First-principles data

Calculations on In5GaP2As4 (P4mm, no. 99) (at 3 GPa) with r2SCAN yield a mean atomic volume of 20.9 Å³ per atom. With HSE06, we obtain for Mg2Hg3Zn2Te7 (R3m, no. 160) a calculated band gap Eg of 0.93 eV. Calculations on Ba6Ni5S15 (R32) with PBEsol yield a N(E) within ~0.4 eV of EF of 0.606 states/eV per atom. Calculations on HfZrVS6 (Cm, no. 8) (spins alternating (001) planes) with HSE06+D3(BJ) yield a net magnetization of 0.00 μB/atom. Calculations on FeNi5Au2N2 (I4/mmm, no. 139) with PET-OMat-S (machine-learned potential) (remark: without LO-TO splitting) yield a maximum zone-center phonon frequency (no LO-TO splitting) of 549 cm^-1. With PET-OMat-S (machine-learned potential), we obtain for M-type lutetium orthotantalate (C2/c, no. 15) a mean atomic volume of 12.0 Å³ per atom. In the lab, LuTaO4 (P2/c) shows a volume of 11.92 Å³/atom (diffraction). Calculations on ordered GeS0.5Te0.5 (R3m, no. 160) (-1.5% biaxial strain in the (0001) plane) with PBEsol yield a lowest zone-center optical phonon frequency (negative if imaginary) of 74.69 cm^-1. With SevenNet-l3i5 (machine-learned potential), we obtain for Al7As3Sb4 (R3m) an elastic stiffness constant C44 of 19.29 GPa, a Poisson's ratio (Voigt–Reuss–Hill average) of 0.327, an estimated Vickers hardness (empirical correlation) of 3.224 GPa, a polycrystalline longitudinal elastic wave velocity vl of 4.609 km/s, a transverse acoustic velocity vT in polycrystalline form of 2.338 km/s and a θD from elastic constants of 258.9 K. Calculations on Co2Cu4Al5In3 (C2) with PET-OMat-S (machine-learned potential) yield an incompressibility of 104 GPa. With MACE-MPA-0 (machine-learned potential), we obtain for Ir3AgCu2Al2 (Pmmm, no. 47) a modulus of rigidity (Hill average) of 73.69 GPa, an aggregate Young's modulus Y (VRH) of 197.3 GPa, a Poisson's ratio (Voigt–Reuss–Hill average) of 0.339, a polycrystalline longitudinal elastic wave velocity vl of 4.815 km/s, a transverse acoustic velocity vT in polycrystalline form of 2.379 km/s and a θD from elastic constants of 331.5 K. With WC, we obtain for Sr2RhPt3Si4 (P-4m2, no. 115) a N(E) within ~0.2 eV of EF of 0.475 states/eV per atom. With PBEsol, we obtain for Cd2Pb3S3Se2 (Imm2, no. 44) a calculated minimum direct band gap of 0.913 eV. Calculations on La2NiAlO6 (R-3, no. 148) with PBEsol (remark: without LO-TO splitting) yield a maximum zone-center phonon frequency (no LO-TO splitting) of 711 cm^-1. With DSH, we obtain for MgCdSe2 (Amm2) a calculated minimum direct band gap of 2.925 eV. Calculations on Mn4CoAl5 (P4/mmm, no. 123) (+0.5% biaxial strain in the (001) plane) with PBEsol+DMFT yield a long-time d-shell moment in the paramagnet (maximum over sites) of 2.556 Bohr magnetons and a largest instantaneous d-shell moment m_inst of 2.962 Bohr magnetons. Calculations on Sr2FeIr4Ge3 (P-4m2, no. 115) with PET-OMat-S (machine-learned potential) yield a mean atomic volume of 18.9 Å³ per atom.